Calculated properties

Within r²SCAN, rhombohedral copper tantalum oxide (Cu3Ta4O12) (space group R3c) is found to have a volume of 11.4 Å³/atom.
The (0001) surface of Li2Ni2Ga2Ge (space group R3m) (no spin) was studied in r²SCAN, where its surface energy equals 0.57 J/m2.
A neutral missing N atom (VN) in monoclinic magnesium hafnium nitride (MgHf5N6) (space group C2/m) (under nitrogen-rich conditions) was studied in r²SCAN, where its formation energy equals 3.99 eV.
monoclinic Al4La4BaLi10SiO20 (space group Cm) was studied in PBEsol ΔSCF, scaled to measurement, where its estimated energy of Ce³⁺'s lowest 4f-5d absorption equals 3.10 eV.
Within r²SCAN+rVV10, a (110)-oriented cubic In4Cd4Pd4IrLi3 surface (space group P-43m) is found to have a surface energy of 1.18 J/m2.
In the lab, SiC (cubic, F-43m) shows a smallest direct gap of 6.0 eV (300 K). 9R-SiC (space group R3m) was studied in HSE, where its calculated least direct gap equals 4.44 eV.
Within r²SCAN, C at an interstitial site (C_{i}) in hexagonal intermetallic LaPd7 (space group P63/mmc) is found to have a binding energy of one added C atom of -0.72 eV, a volume that one added C atom takes up of 7.8 Å³ and a change of the cell's net moment with one C atom added of 0.00 μB.
Within r²SCAN, orthorhombic zinc beryllium selenide (ZnBeSe2) (space group Pca21) is found to have a volume of 19.8 Å³/atom.
cubic intermetallic V6RhAl (space group Pm-3) was studied in r²SCAN, where its bulk modulus equals 204 GPa.
Within r²SCAN, SrZr2RuSb (space group P4/nmm) is found to have a bulk modulus of 72 GPa.
Within an estimate of Ce³⁺'s light (PBEsol ΔSCF and a learned potential's force constants), rhombohedral GdSr3B3N6 (space group R-3m) is found to have an estimated Stokes shift of Ce³⁺ of 0.24 eV and an estimated width of each of Ce³⁺'s two emission bands at 300 K of 217 meV.
Within r²SCAN, a (001)-oriented orthorhombic NbHf2ScC3N surface (space group Pmma) is found to have a surface energy of 1.47 J/m2.
The (-111) surface of triclinic (C16H17ONTe)(C16H17O2N) (space group P1) was studied in r²SCAN+D4, where its surface energy equals 0.09 J/m2.
tetragonal intermetallic Ni2ZnGa (space group P4/mmm) was studied in r²SCAN, where its density equals 8.92 g/cm³, its energy above competing phases equals 15 meV/atom, its cohesive energy equals 3.72 eV/atom and its states at Fermi level equals 0.50 per eV per atom.
Within r²SCAN, the (013) surface of orthorhombic samarium cobalt germanide (SmCoGe2) (space group Immm) (NM calculation) is found to have a work function of 3.51 eV.
The (210) surface of Pb2TiGeO6 (space group Fm-3m) was studied in r²SCAN, where its surface energy equals 0.75 J/m2.